germanium oxide (space group No. 40); PBEsol; theoretical bandgap energy 3.66 eV; vs expt.: GeO2 (rutile, P42/mnm): band gap = 4.68 eV
Cd2Zn3Se5 (space group R3m), on the lattice of Mg2Zn3Se5; HSE06; theoretical bandgap energy 1.88 eV
Cu3Al5 (space group Fmm2); r2SCAN; theoretical bandgap energy 0.00 eV
In6As2PSb3 (space group No. 12); HSE06; theoretical bandgap energy 0.00 eV
Ca5VO6 (space group No. 12), uniaxial [010] strain of +1%; HSE06 (remark: not the ground state); theoretical bandgap energy 2.78 eV
CdMg3Te4 (space group R3m); r2SCAN+D3(BJ)-ATM; theoretical bandgap energy 2.18 eV; vs expt.: CdMg3Te4 (alloy, F-43m): band gap = 2.8 eV (film)
Mg2Cd2ZnTe5 (space group R3m); HISS+SOC; theoretical bandgap energy 1.96 eV
Sc2SeSCl2 (space group No. 25); LC-ωPBE; theoretical bandgap energy 7.32 eV
Ta6MoRh (space group No. 65), at the lattice parameters of V6MoRh; HISS; theoretical bandgap energy 0.00 eV
zirconium(IV) sulfide (space group No. 166), under biaxial strain of -2% in the (0001) plane; PBE0 (remark: doubtful: the k-points may have missed a band edge, or a crossing of bands); theoretical bandgap energy 2.21 eV; vs expt.: unstrained ZrS2 (phase not stated): band gap = 1.68 eV (indirect)
Pb2Hg3Te5 (space group I-4m2), on the lattice of Cd2Hg3Te5; PBEsol; theoretical bandgap energy 0.28 eV
Pd2CuZn (space group No. 2); r2SCAN; theoretical bandgap energy 0.00 eV
In4AlGaAs4Sb2 (space group No. 1); TASK; theoretical bandgap energy 0.62 eV
Sc6Al2CN (space group No. 225), uniaxial [111] strain of -2.4%; HSE06; theoretical bandgap energy 0.00 eV
ordered Mg0.2Cd0.8Se (space group No. 119), at the lattice parameters of MgCd4S5; HSE06; theoretical bandgap energy 2.21 eV
BaCdLa2O5 (space group No. 71), at the lattice parameters of BaMgLa2O5; HSE06; theoretical bandgap energy 2.60 eV